DFT results

B2 nitinol / SevenNet-0 (machine-learned potential) / V/N 13.5 A^3/atom [experiment: TiNi (P21/m): volume 13.64 Å³/atom (diffraction)]
orthorhombic Zr2HfGeO8 (space group Amm2) / r²SCAN / formation energy per atom -3.19 eV/atom
In3Ga4As7 (space group R3m) / LDA / V/N 24.5 A^3/atom
rhombohedral AlIn2ScO6 (space group R3) / GGA-PBEsol / CBM effective mass 0.33 m0
γ-lithium phosphate / GGA-PBEsol / V/N 9.8 A^3/atom [experiment: volume 9.93 Å³/atom (diffraction)]
tetragonal indium niobate (InNbO4) (space group P-4m2), at 6 GPa / LDA / theoretical minimum direct band gap 2.392 eV
hexagonal SbMnO3 (space group P6_3/mmc) / SevenNet-l3i5 (machine-learned potential) / single-crystal elastic constant C44 68.46 GPa
A-type Lu2O3 (space group P-3m1), -1.5% biaxial strain in the (0001) plane / PET-OMat-S (machine-learned potential) / V/N 12.5 A^3/atom [experiment: unstrained Lu2O3 (I213): volume 14.02 Å³/atom (diffraction)]
rhombohedral C3Si2 (space group R3m) / GGA-PBEsol / V/N 9.7 A^3/atom
orthorhombic Pb2MgS2Se (space group Immm) / WC / CBM effective mass 0.22 m0
rhombohedral GeSi4 (space group R-3m) / GGA-PBEsol / V/N 20.5 A^3/atom
petedunnite (ZnCaSi2O6), under +1.5% shear between [100] and [010] / PBE0@PBE / theoretical energy gap 7.12 eV